Computed values

| Formula | Symmetry | Case | Theory | Remark | Result | measured |
|---|---|---|---|---|---|---|
| orthorhombic Pb₄HfZrSn₂O₁₂ | Amm2 | - | MACE-MPA-0+D3(BJ) (machine-learned potential) | - | E_form -2.17 eV per atom | - |
| α-tin monosulfide(110) surface | - | 7.6 Å thick film | HSEsol | - | computed min. direct gap 1.568 eV | bulk SnS (orthorhombic, Pnma): smallest direct gap 1.3 eV (approximate) |
| trigonal SnGeS₃Se | P3m1 | - | r2SCAN0 | - | computed maximum gap around the Fermi energy 1.139 eV; computed gap between the highest occupied and lowest unoccupied levels 1.139 eV | - |
| Si5C4Ge | I-4m2 | P substituting for C (site 1 of 2), 12.5% P | DFT (PBEsol) | - | DOS within ~0.4 eV of EF 0.171 states/eV per atom | - |
| chalcopyrite zinc tin arsenide(110) surface | - | 10.3 Å thick film | DFT (r2SCAN) | - | surface energy σ 0.67 J m⁻² | - |
| hexagonal YH₃O₃ | P6₃ | - | PBE0@PBE | - | computed maximum gap around the Fermi energy 6.734 eV; computed gap between the highest occupied and lowest unoccupied levels 6.734 eV | - |
| tetragonal CdTeMoO₆ | P4̄2₁m | 2D sheet, 2-layer-thick film | r2SCAN+D3(BJ) | - | directional harmonic mean hole mass ⟨1/mh*⟩⁻¹ 3.866 m0 | - |
| monoclinic AlBN₂ | Cm | - | DFT (r2SCAN) | - | mean atomic volume 8.7 Å³ per atom | - |
| Bi₂Sb₂SeTe₅ | - | neutral tellurium vacancy (site 3 of 5) in a sheet, 20 atoms/cell | RPBE | - | computed gap between the highest occupied and lowest unoccupied levels 0.000 eV | - |
| orthorhombic InAlP₂ | Pmc2₁ | - | DFT (PBE) | doubtful: it includes the strain energy of another functional's geometry | E_form -0.43 eV per atom | - |
| AlN (aluminum nitride) | - | (110) thin film, thickness ≈ 11 Å, Sc substituted for the outermost Al | DFT (PBEsol) | - | EA 1.87 eV | - |
| hexagonal MoN (molybdenum mononitride) | P6₃/mmc | nitrogen-site oxygen, site fraction 1/16 | DFT (PBEsol) | - | DOS within ~0.4 eV of EF 0.457 states/eV per atom | - |
| Ni | Fm-3m | (111) surface, 12.2 Å film | DFT (PBE) | - | mean NN distance 2.472 Å; separation of the film's two opposite outermost atomic planes 10.10 Å; shortest interatomic distance 2.465 Å | - |
| AgCl (silver chloride) | - | (001) thin film, approximately 11 Å thick | DFT-LDA | - | EA 4.90 eV | - |
| Al5GaSe3S3 | - | sheet | RPBE | doubtful | EA 3.65 eV | - |
| MnP-type nickel monosilicide(001) surface | - | 8.4 Å thick film | AM05 | doubtful: it includes the strain energy of another functional's geometry | surface energy σ 2.23 J m⁻² | - |
| cubic GeSn₇ | P4̄3m | neutral tin vacancy (next to 4 Sn), 32 atoms/cell | DFT (PBE) | - | average outward displacement of the defect's nearest neighbors -0.559 Å; largest atomic shift in the host crystal 0.590 Å | - |
| monoclinic Sn₂SiGe₃(010) surface | Cm | 8.5 Å film with H-terminated surfaces | DFT (PBE) | - | ionization potential (IP) 4.63 eV | - |
| In4GaAs2Sb3 | R3m | - | DFT (PBE) | - | E_form -0.13 eV per atom | - |
| Fe2RuPb | Fm-3m | (110) surface, 4.3 Å film | DFT (PBEsol) | - | magnetic moment 1.52 μB per atom | - |
| corundum-type In2O3 | R-3c | (0001) surface, 7.4 Å film | DFT (PBE) | - | surface energy σ 0.98 J m⁻² | - |
| hexagonal LiI (lithium iodide) | P6₃mc | iodine-site sulfur, site fraction 1/18 | PBE0 | - | computed maximum gap around the Fermi energy 4.038 eV; computed gap between the highest occupied and lowest unoccupied levels 2.037 eV; net spin magnetization integrated over the cell 1 μB; maximum spin magnetic moment on a single atom 0.478 μB | LiI (P63mc): optical gap 6.12 eV (film, exciton spectrum) |
| WMoGe2Si2 | P4mm | - | rev-vdW-DF2 | - | DOS within ~0.4 eV of EF 0.189 states/eV per atom | - |
| hexagonal ZrCl₃ (zirconium trichloride) | P6₃/mcm | zirconium-site hafnium, 16.7% Hf-doped, under +1.6% (0001) epitaxial strain | rev-vdW-DF2 | - | lattice parameter along the a axis 6.468 Å; lattice parameter c 5.999 Å; mean dopant-site bond length (CN = 6) 2.512 Å; per-atom volume change ΔV/V0 -0.357 % | - |